DFT results

PET-MAD-S 1.6 (machine-learned potential) predicts that ReMoO6 (space group P21/m) has a lowest zone-center optical phonon frequency (negative if imaginary) of -45.59 cm-1.
PBE+U gives Mn2FeTaO6 (space group R3) a maximum local spin moment of 4.600 μ_B.
MACE-MPA-0+D3(BJ) (machine-learned potential) predicts that MgSiSb2O8 (space group Amm2) has an E_f of -1.8 eV per atom.
DFT (r2SCAN) gives Sc8InGaAl2N12 (space group P-1) a lowest zone-center optical phonon frequency (negative if imaginary) of 124.1 cm-1.
DFT (LDA) gives Ni3Cu3Si2 (space group Pmm2) a mean density of states in a window of roughly ±0.2 eV centred on E_F of 0.482 states/eV per atom.
DFT (PBE) gives NaAlAsI (space group Fmmm) (+1% biaxial strain parallel to (010), zero out-of-plane strain) an energy relative to the unstrained structure of 0.719 meV per atom and a mean in-plane stress σ_∥ (positive = tensile) of 0.539 GPa.
PBE+D3(BJ) gives ordered In0.5Ga0.5S (space group P-6m2) a volume per atom of 24 Å^3/atom.
DFT (PBEsol) predicts that Fe5Co3Ni2 (space group Cmmm) has a volume per atom of 11 Å^3/atom.
PBE+D3(BJ) predicts that ZrPCl (space group P3m1) (biaxially strained by +1.2% in the (0001) plane) has an energy relative to the unstrained structure of 2.003 meV per atom and a mean in-plane stress σ_∥ (positive = tensile) of 1.434 GPa.
DFT (LDA) predicts that IrRhNiAl3 (space group P4mm) has a mean density of states in a window of roughly ±0.2 eV centred on E_F of 0.424 states/eV per atom.
GFN1-xTB (tight binding) gives Si2GeN4 (space group P2_1/m) a m_h* (harmonic average over directions) of 2.068 m_0.
When unstrained Ni3Al (Pm-3m) is measured, the saturation moment per atom is 0.0563 μB (magnetization measurement). DFT (LDA) predicts that Ni3Al (space group P4/mmm) (cell parameters taken from Cu3Al) has a net spin moment of 0.2 μ_B/atom.
DFT (PBE) gives CePbGa2O6 (space group R32) (uniaxially strained by -2.25% along [0001]) (remark: doubtful: the differences between the cells may be largely numerical noise or rounding) a m_h* (harmonic average over directions) of 1.842 m_0.
PBE0@PBE gives SnSi4C5 (space group I-4) (at 12 GPa) a calculated band gap of 3.1 eV.
PBE+D3(BJ) gives InAlAsSb (space group Ima2) (ordered, space group Ima2) (remark: doubtful: it includes the strain energy of another functional's geometry) an E_f of -0.1 eV per atom.
PET-OMAD-S (machine-learned potential) gives In2GaAs3 (space group P3m1) a compression modulus of 55 GPa.
revPBE predicts that CuTaCo2 (space group P4/mmm) (cell parameters taken from TiTaCo2) has a net spin moment of 0.0 μ_B/atom.
In experiments on Rh (Fm-3m), the shear modulus is 147 GPa (fcc), the Young's modulus is 386 GPa (293 K, 99% purity), the C11 is 413 GPa (single crystal) and the C12 is 194 GPa (fcc, 300 K). PBE+rVV10L predicts that Rh (space group Fm-3m) has a mean density of states in a window of roughly ±0.2 eV centred on E_F of 1.331 states/eV per atom, an avg. Fermi velocity v_F of 5.987 10⁵ m/s, an isotropic shear modulus μ (Hill approximation) of 161.4 GPa, a Hill-averaged Young's modulus of 403.7 GPa, an elastic stiffness constant C11 of 431.2 GPa and an elastic stiffness constant C12 of 189.9 GPa.
DFT (PBEsol) gives Ge2As2STe4 (space group Cm) (cell parameters taken from Ge2In2STe4) a calculated band gap of 0.0 eV.
PET-MAD-S 1.6 (machine-learned potential) gives fluorite-type CoSi2 (space group Fm-3m) ([001], [110] shear strain component = +3%) (remark: without LO-TO splitting) a highest phonon wavenumber at q = 0 (without LO–TO splitting) of 316 cm-1.
optB88-vdW gives MoF (space group Fm-3m) (under an applied pressure of 10 GPa) a calculated band gap of 0.0 eV.
DFT (PBE) predicts that PbAl (space group R-3m) has a density of 7.580 g cm⁻³, a nearest-neighbor distance averaged over all atoms of 3.264 Å, an a of 3.359 Å, a unit cell dimension c of 15.75 Å and an average nearest-neighbor distance at the 12-coordinate Pb site of 3.311 Å.
DFT (PBEsol) predicts that ordered Hf0.25Ti0.75O2 (space group Cmmm) (biaxially strained by +3% in the (100) plane) has an effective mass of electrons of 1.06 m_0.
PBE+D3(BJ) gives Ga4SeS3 (space group P3m1) (+2.4% uniaxial strain along [1-100], other dimensions held) an energy relative to the unstrained structure of 3.717 meV per atom and an applied uniaxial stress (σ > 0 for tension) of 2.388 GPa.
DFT (PBEsol) predicts that Ti2Ta2NbNi5 (space group P4/mmm) has a mean density of states in a window of roughly ±0.2 eV centred on E_F of 1.030 states/eV per atom.
DFT (r2SCAN) predicts that ordered PbS0.5Se0.5 (space group R-3m) has a volume per atom of 28 Å^3/atom.
HSE06@PBE gives ordered Hf0.6Zr0.4Se2 (space group P-3m1) (biaxially strained by -0.5% in the (0001) plane) a calculated smallest direct gap of 2.055 eV.
PBE+D3(BJ) gives Ta2Mo2S5Se3 (space group Pm) (biaxially strained by +0.5% in the (001) plane) an a of 5.701 Å, a unit-cell edge length b of 3.294 Å, a unit cell dimension c of 12.23 Å, a density of 6.876 g cm⁻³, a nearest-neighbor distance averaged over all atoms of 2.458 Å and a shortest Mo nearest-neighbour distance of 2.418 Å.
DFT (r2SCAN) predicts that Pb2ZrTiO6 (space group I4/m) has a calculated smallest direct gap of 2.632 eV.
In the lab, Co (Fm-3m) shows a volume of 11.13 Å³/atom (diffraction). RPBE gives Co (space group Fm-3m) a volume per atom of 11 Å^3/atom.
HSE06@PBE predicts that Ba2LaTaO6 (space group R-3) (uniaxially strained by -2.25% along [0001]) has a calculated smallest direct gap of 5.430 eV.
PET-MAD-S 1.6 (machine-learned potential) predicts that ordered TiSi0.875Ge0.125 (space group Fmmm) has an E_f of -0.5 eV per atom.